Calculated properties

compound; space group; system; theory; mean atomic volume [Å3/atom]; measured
ordered InTe₀.₅S₀.₅; Fmmm; -1% (100) biaxial strain; r2SCAN; 29.7; -
Ag₂KPS₄; I-42m; -; PBEsol; 21.9; volume = 22.56 Å³/atom (diffraction)
AlIn₂N₆Sc₃; C2/m; -2.4% (001) biaxial strain; PBEsol; 10.9; -
Ba₂O₆PbSn; P4/mmm; -1% (001) biaxial strain; PBEsol; 14.6; -
ordered LiTa₀.₅Nb₀.₅O₃; R3; -0.75% (0001) biaxial strain; SevenNet-l3i5 (machine-learned potential); 11.5; -
silver chromium diselenide; R3m; magnetic moments reversed on every other (10-10) plane; PBEsol; 20.0; AgCrSe2 (R3m): volume = 20.66 Å³/atom (4 K, diffraction)
O₉Pb₃Sn₂Zr; P-3m1; -; SevenNet-0 (machine-learned potential); 14.3; -
SiSn; P-6m2; -; GFN1-xTB (tight binding); 27.3; -
EuK₁₀Sn₁₂; I-43m; -; PBE+U; 39.3; -
ReO3-type tungsten(VI) oxide; -; +1% (001) biaxial strain; PBE; 14.4; unstrained WO3 (P21/c): volume = 13.22 Å³/atom (diffraction)
CdI2-type tin(IV) selenide; -; -; PBE+D3(BJ); 25.6; volume = 25.73 Å³/atom (diffraction)
Ga₂Nb; I4/mmm; at a pressure of 9 GPa; PET-OMat-S (machine-learned potential); 15.7; -
titanium orthosilicate; F-43m; -; r2SCAN; 20.7; -
merenskyite (palladium ditelluride); -; -; rev-vdW-DF2; 24.7; volume = 23.90 Å³/atom (113 K, diffraction)
HfSb₂Se₂Sr; P4mm; -; r2SCAN; 25.8; -
zinc-blende CdTe; F-43m; -; SCAN; 34.5; volume = 34.01 Å³/atom (diffraction)
BeCd₃Se₄; Cmmm; -; PBEsol; 21.0; -
As₅GaIn₅N; Cm; -; PBEsol; 24.7; -
Al₂GaP₃; I-4m2; -; r2SCAN; 20.4; -
Al₂Pd; Fm-3m; -; PBE; 17.5; -
lutetium nickel borocarbide; I4/mmm; +1.5% uniaxial deformation along [110]; PBEsol; 10.3; -
BiNaO₂; R-3m; -; PBE; 15.6; BiNaO2 (C2/c): volume = 15.60 Å³/atom (diffraction)
cesium strontium chloride; Cmcm; +1.5% (100) biaxial strain; PBEsol; 33.7; -
HfMoC; P31m; -; PBEsol; 13.7; -
BNi₃Zn; Pm-3m; -; LDA; 10.4; -
HfWN2; P-6m2; -; PET-OMat-S (machine-learned potential); 11.0; -
FeGa₃Ho; P4/mmm; -; PBE; 17.0; -
Al₂CoCu; P4/mmm; -; PBE; 12.5; -
Ti4AlN3; P63/mmc; -; PBEsol; 11.1; volume = 11.33 Å³/atom (diffraction)
MoSnTe₄; P2/m; -; r2SCAN+rVV10; 29.0; -
Fe₄PdPt₃; Cmmm; -; PET-OMat-S (machine-learned potential); 13.9; -
Ti3Pb; P63/mmc; -; PBEsol; 17.9; -